Simulation summary

Formula & Space group & Case & Functional & Remark & Result & measured \\
\hline
Ir₂RhAl₃ & Cmmm, #65 & +2% biaxial strain in the (001) plane, other dimensions held & MACE-MPA-0 (machine-learned potential) & - & E_strained − E_unstrained 16.36 meV atom⁻¹; avg. in-plane stress (+ = tension) 9.021 GPa & - \\
SrCuIn₂Ge & I4mm, #107 & on the lattice of SrAuIn2Ge & r2SCAN & - & lowest Γ-point phonon frequency excluding acoustic modes (imaginary reported as negative) 71.63 cm^-1 & - \\
HfNb₃Sn₂ & Amm2, #38 & - & TM & - & atomic volume 19 Å^3/atom & - \\
Sc₃As₂S & P3̄m1, #164 & +1.2% biaxial strain in the (0001) plane & LDA & without LO-TO splitting & highest optical phonon frequency at Γ 310 cm^-1 & - \\
In₂AlAs₂Sb & I4̄m2, #119 & - & r2SCAN & - & unit-cell parameter a 4.323 Å; unit-cell parameter c 18.29 Å; crystallographic density Dx 5.133 g/cm³; nearest-neighbor distance averaged over all atoms 2.605 Å; shortest bond length from As to its first coordination sphere 2.513 Å; first-shell As bond distance (max.) 2.657 Å & - \\
MgGeS₂ & R3̄m, #166 & - & PBEsol & - & enthalpy of formation -0.8 eV/atom & - \\
B₃P₂Sb & P4̄m2, #115 & - & PET-MAD-S 1.6 (machine-learned potential) & - & atomic volume 14 Å^3/atom & - \\
Rb₂PtP₂ & Cmcm, #63 & - & PET-OMAD-S (machine-learned potential) & - & atomic volume 28 Å^3/atom & - \\
La₂Pd₂Sn & Immm, #71 & - & r2SCAN & - & calculated E_gap 0.0 eV & - \\
BeZnTe₂ & Pmn2₁, #31 & -2.4% uniaxial strain along [001] & HSE06 & - & calculated lowest direct bandgap 2.534 eV & - \\
Au₂Ag₂SnSb & I4mm, #107 & - & PBEsol & - & density of electronic states g(E) within roughly 0.2 eV on either side of the Fermi level 0.357 states/eV per atom; isotropic shear modulus μ (Hill approximation) 24.49 GPa; E_VRH 68.04 GPa; C11 126.2 GPa; C12 87.91 GPa; C13 92.16 GPa & - \\
Mn₂Al₂SiGe & Imma, #74 & - & HSE06 & - & calculated E_gap 0.0 eV & - \\
pyrite-type SiO₂ & - & at 6 GPa & HSE06 & - & calculated lowest direct bandgap 6.929 eV & SiO2 (P42/mnm) at ambient pressure: optical gap 8.75 eV (single crystal, 290 K, optical absorption threshold) \\
CaAgMgSi₂ & I4̄m2, #119 & - & SCAN & doubtful: it includes the strain energy of another functional's geometry & enthalpy of formation -0.4 eV/atom & - \\
AgCuAl₄ & P4/mmm, #123 & - & r²SCAN+SOC & - & density of electronic states g(E) within roughly 0.4 eV on either side of the Fermi level 0.253 states/eV per atom & - \\
Ba₂Pb₂As₂O & I4/mmm, #139 & - & HSE06 & - & bulk modulus B0 47 GPa & - \\